Computed values

Au₃Cd₂ [I4/mmm, no. 139], on the lattice of Au3Ag2; r²SCAN; DOS near EF (about ±0.2 eV): 0.272 states/eV per atom
ScAl4N5 [I-4m2], -1.5% uniaxial strain along [100]; HSE; computed bandgap: 3.76 eV [expt.: Sc0.20Al0.80N (wurtzite, P63mc): band gap = 5.4 eV (film, optical absorption)]